First-principles data

Calculations on trigonal FeCu3C6N6 (No. 162) with DFT-r2SCAN (remark: doubtful: it includes the strain energy of another functional's geometry) yield a ΔH_f of 0.32 eV per atom.

With GLLB-SC, we obtain for trigonal Cd5HgSSe5 (No. 156) a calculated E_gap of 0.97 eV.

With DFT-r2SCAN, we obtain for orthorhombic Ag2GeS3 (No. 36) ((100) plane strained biaxially by +2.4%) a m_e* of 0.17 m_0.

With DFT-r2SCAN, we obtain for hexagonal MnCo3 (No. 194) a D_calc of 8.335 g/cm³, a nearest-neighbor distance averaged over all atoms of 2.483 angstrom, a length of lattice vector a of 4.980 angstrom, a lattice parameter c of 4.299 angstrom and an average Mn-site bond length (12 nearest neighbors) of 2.539 angstrom.

In the lab, unstrained ZnV2O6 (C2) shows a volume of 11.07 Å³/atom (diffraction). Calculations on brannerite-type ZnV2O6 (C2/m) (+3% biaxial strain in the (010) plane) with DFT-r2SCAN yield a V/N of 11.4 Å^3/atom.

Calculations on HfWSe4 (P2/m) (+2.25% biaxial strain in the (001) plane, other dimensions held) with TASK yield a DOS near E_F (about ±0.2 eV) of 0.561 states/eV per atom.

Calculations on tetragonal ordered Mg0.6Hg0.4Se (No. 119) ((001) plane strained biaxially by -0.75%) with DFT (LDA) yield a m_e* of 0.09 m_0.

In experiments on unstrained Ni3Si (Pm-3m), the band gap is 0 eV (metallic, no gap). With DFT-HSE06, we obtain for cubic Ni3Si (No. 221) (shear strain of +1.2% between the [110] and [001] directions) a calculated E_gap of 0.00 eV.

With DFT-PBEsol, we obtain for monoclinic Sr2MgSn3 (No. 8) a DOS near E_F (about ±0.2 eV) of 0.290 states/eV per atom, a Hill-averaged shear modulus G_H of 18.07 GPa, a VRH Young's modulus of 46.76 GPa, a polycrystalline Poisson's ratio ν (Hill average) of 0.294, a longitudinal wave velocity of the polycrystalline aggregate of 3.442 km s⁻¹ and a S-wave velocity of the polycrystalline material of 1.860 km s⁻¹.

With TPSSh, we obtain for triclinic CuInSnTeSe3 (No. 1) a calculated E_gap of 1.01 eV.

Calculations on CdZnO2 (P3m1) (+1% uniaxial strain along [1-100], other dimensions held) with MACE-MPA-0 (machine-learned potential) yield a strain energy per atom of 0.637 meV/atom and an applied uniaxial stress (σ > 0 for tension) of 1.376 GPa.

With DFT-r2SCAN, we obtain for Sr4SSe3 (Cmmm) a bulk elastic modulus of 47 GPa.

Calculations on tetragonal MnFeZn2 (No. 139) (under 3 GPa) with vdW-DF yield a V/N of 13.2 Å^3/atom.

Experimentally, Hf2Ga3 (Fdd2) has a volume of 17.53 Å³/atom (diffraction). With PET-OMat-S (machine-learned potential), we obtain for orthorhombic Hf2Ga3 (No. 63) a V/N of 18.0 Å^3/atom.

Calculations on rhombohedral ordered In0.5Ga0.5As0.25Sb0.75 (No. 166) with DFT-PBEsol yield a V/N of 24.1 Å^3/atom.

Calculations on tetragonal La2Mn3ZnSn4 (No. 115) with DFT-PBEsol (remark: not the ground state) yield a net magnetization of 1.02 μB per atom.